Computed values

compound & space group & case & theory & remark & result & observed \\
\hline
rutile MgF2 & P42/mnm & neutral F vacancy, 24-atom cell & r2SCAN & doubtful & net spin magnetisation per cell 1 μ_B; maximum local spin moment 0.038 μ_B & - \\
monoclinic NbSbO5 & Cc & neutral Nb vacancy, periodic cell with 28 atoms & PBE & - & net spin magnetisation per cell 5 μ_B & - \\
VCrB4 & Immm & - & optB86b-vdW & doubtful: it includes the strain energy of another functional's geometry & formation energy referenced to the P6/mmm phases of VB2 and CrB2 -5.335 meV/atom & - \\
rhombohedral scandium indium oxide ScInO3 & R32 & - & SevenNet-l3i5 (machine-learned potential) & - & c44 65.43 GPa; VRH Poisson's ratio 0.326; longitudinal sound speed in the polycrystalline material 6.752 km s⁻¹; isotropic aggregate V_S 3.434 km s⁻¹; elastic-constant Debye temperature T_D 492.0 K & - \\
cubic MoRu2Al intermetallic & Fm-3m & - & PBEsol & - & theoretical bandgap energy 0.00 eV & - \\
orthorhombic lithium metagermanate (Li2GeO3) & Cmc21 & (100) slab, 4.8 Å thin film & HSE06@PBE & - & theoretical E_g^dir 5.477 eV & bulk Li2GeO3 (Cmc21): optical gap 6.0 eV \\
titanium dioxide(B) & - & substitutional N on the O site (site 3 of 4), 6.25% N substitution & BLYP & - & theoretical largest eigenvalue gap in the neighborhood of the Fermi level 1.342 eV; theoretical ε(lowest unoccupied) − ε(highest occupied) 0.591 eV & TiO2 (TiO2 (B), C2/m): band gap 3.0 eV (n-type) \\
trigonal Zn3Si2GeN6 & P31m & (10-10) slab, 4.7 Å thin film & r2SCAN+D3(BJ) & - & electron affinity χ 4.55 eV & - \\
hexagonal tungsten aluminum nitride W2AlN & P63/mmc & - & optB88-vdW & - & mean density of states in a window of roughly ±0.4 eV centred on E_F 0.551 states/eV per atom & - \\
ScV4N5 & P4/mmm & - & r2SCAN & - & mean density of states in a window of roughly ±0.4 eV centred on E_F 0.503 states/eV per atom & - \\
PdNiGeSi & Pm & neutral Ge-on-Pd antisite (site 1 of 2), 32-atom cell & PBEsol & - & mean outward relaxation of the nearest neighbours around the defect 0.059 Å; max. displacement of host atoms 0.198 Å & - \\
BN & F-43m & (110) surface, 12.8 Å film & HSE06@PBE & - & theoretical E_g^dir 4.610 eV & BN (hexagonal (h-BN), P63/mmc): smallest direct gap 6.45 eV (film, doped, 300 K, photocurrent excitation spectroscopy) \\
ScInN2 & R-3m & Ti substituting for In, under +1.6% of biaxial strain in the (0001) plane ({111} on the underlying cubic axes), 14.3% Ti & PBEsol & - & lattice parameter along the a axis 3.300 Å; cell parameter along the c axis 15.28 Å; doped-site bond distance d_avg, averaged over the 6 nearest neighbours 2.203 Å; ΔV_atom/V_atom -0.859 % & - \\
tetragonal TiHfCN & P4/mmm & (110) slab, 6.7 Å thin film & WC & - & E_vac − E_F 3.16 eV & - \\
Mg2SO & P4/mmm & (110) surface, 9.7 Å film & PBE & - & average nearest-neighbour interatomic distance 2.239 Å; film thickness (nucleus to nucleus) 7.991 Å; minimum interatomic distance 2.027 Å & - \\
rhombohedral In5P2AsSb2 & R3m & (11-20) slab, 6.5 Å thin film & WC & doubtful: it includes the strain energy of another functional's geometry & surface energy σ 0.52 J/m² & - \\
hexagonal ThRhAl intermetallic & P-62m & - & r2SCAN+rVV10 & doubtful: it includes the strain energy of another functional's geometry & E_f -0.94 eV per atom & - \\
CdZnS2 & - & (11-20) film, about 8 Å thick (on the ordered crystal's own axes), with Se for the outermost S & PBEsol & - & ionization potential 6.03 eV & - \\
monoclinic CSi4 & C2/m & - & AM05 & - & mean density of states in a window of roughly ±0.4 eV centred on E_F 0.105 states/eV per atom & - \\
rhombohedral Li5NCl2 & R-3m & - & MACE-MPA-0 (machine-learned potential) & - & cell volume per atom 13.6 Å^3/atom & - \\
WRu & R-3m & (11-20) surface, 5.5 Å film & PBE & doubtful: it includes the strain energy of another functional's geometry & surface energy σ 2.76 J/m² & - \\
tetragonal HZO (HfZrO4) & P-4m2 & neutral Zr self-interstitial, periodic cell with 24 atoms & HSE06@PBE & - & theoretical largest eigenvalue gap in the neighborhood of the Fermi level 3.079 eV; theoretical ε(lowest unoccupied) − ε(highest occupied) 1.667 eV & - \\
hexagonal WMoCo6 intermetallic & P-6m2 & - & SCAN & - & mean density of states in a window of roughly ±0.4 eV centred on E_F 0.652 states/eV per atom; DOS spin polarization near E_F 5.00 %; maximum local spin moment 0.859 μ_B & - \\
silicon (Si) & - & (111) slab, d_slab = 15.7 Å, hydrogen termination & WC & - & electron affinity χ 3.91 eV & - \\
trigonal tin germanide SnGe2 & P-3m1 & substitutional Al on the Sn site, 1 out of 8 & PBE & - & ΔE_sub -0.12 eV & - \\
trigonal tungsten molybdenum nitride WMoN2 & P3m1 & - & r2SCAN+rVV10 & - & mean density of states in a window of roughly ±0.2 eV centred on E_F 0.618 states/eV per atom & - \\
zinc-blende copper(I) bromide & - & - & PET-OMAD-S (machine-learned potential) & - & E_f -0.31 eV per atom & formation enthalpy -104.6 kJ/mol (298 K) \\
orthorhombic Ag2NiSn intermetallic & Pmn21 & (100) slab, 4.6 Å thin film & vdW-DF-C09 & - & E_vac − E_F 4.39 eV & - \\
Pt3PdGeSi3 & Pm & - & PBE & - & mean density of states in a window of roughly ±0.4 eV centred on E_F 0.268 states/eV per atom & - \\
monoclinic tricobalt tetraselenide (Co3Se4) & C2/m & (001) slab, 10.6 Å thin film & LDA & - & Fermi-level density of states 0.971 states/eV per atom; maximum local spin moment 0.006 μ_B & - \\
fcc ruthenium & - & - & revPBE & - & mean density of states in a window of roughly ±0.4 eV centred on E_F 1.082 states/eV per atom & - \\
indium antimonide (InSb) & - & (110) slab, 13.9 Å thin film & r2SCAN & - & theoretical E_g^dir 0.795 eV & bulk InSb (ZnS type, F-43m): band gap 0.17 eV (298 K) \\